Formula	Space group	Case	Method	Result	experiment
hexagonal YNi₂Ga	P6₃/mmc	-4.5% biaxial strain in the (0001) plane	r²SCAN	length of lattice vector a 3.924 Å; cell length c 9.318 Å; density ρ 7.375 g/cm3; avg. NN distance rNN 2.470 Å; shortest Ga–X distance (X in the first shell) 2.337 Å; longest center-to-vertex distance in the Ga coordination polyhedron 2.337 Å	-
Hf6ZrTiN2	P4/mmm	-	r²SCAN	length of lattice vector a 4.472 Å; cell length c 8.953 Å; density ρ 11.48 g/cm3; avg. NN distance rNN 2.415 Å	-
monoclinic Ga₂Al₆N₆AsP	Cm	+2% uniaxial strain along [100]	r²SCAN	length of lattice vector a 10.91 Å; b-axis length 6.597 Å; cell length c 7.931 Å; density ρ 3.899 g/cm3; avg. NN distance rNN 1.968 Å; shortest P–X distance (X in the first shell) 2.230 Å	-
hexagonal CoNi₅	P6̄2m	+1% biaxial strain in the (0001) plane	GGA-PBEsol	length of lattice vector a 4.286 Å; cell length c 3.972 Å; density ρ 9.260 g/cm3; avg. NN distance rNN 2.445 Å; shortest Ni–X distance (X in the first shell) 2.444 Å; longest center-to-vertex distance in the Ni coordination polyhedron 2.478 Å	-
MgLa2SiSe6	R-3	-	r²SCAN	length of lattice vector a 7.241 Å; cell length c 16.16 Å; density ρ 5.457 g/cm3; avg. NN distance rNN 2.586 Å	-
güggenite (MgCu₂O₃)	-	+0.5% uniaxial strain along [100]	r²SCAN	length of lattice vector a 4.047 Å; b-axis length 9.315 Å; cell length c 3.157 Å; density ρ 5.564 g/cm3; avg. NN distance rNN 1.934 Å; shortest Cu–X distance (X in the first shell) 1.902 Å	MgCu2O3 (Pmmn): a = 4, b = 9.35, c = 3.19 Å (diffraction, on the paper's own axes)
tetragonal ThCr₂Ge₂	I4/mmm	at 7.5 GPa	GGA-PBEsol	length of lattice vector a 4.012 Å; cell length c 10.45 Å; density ρ 9.498 g/cm3; avg. NN distance rNN 2.562 Å; shortest Cr–X distance (X in the first shell) 2.427 Å; longest center-to-vertex distance in the Cr coordination polyhedron 2.427 Å	ThCr2Ge2 (ThCr2Si2 type, I4/mmm) at ambient pressure: a = 4.11, c = 10.83 Å
B2SbAs	Cm	+1% uniaxial strain along [100]	HSE06	length of lattice vector a 13.28 Å; b-axis length 3.519 Å; cell length c 8.430 Å; density ρ 5.745 g/cm3; avg. NN distance rNN 2.121 Å; shortest As–X distance (X in the first shell) 2.034 Å	-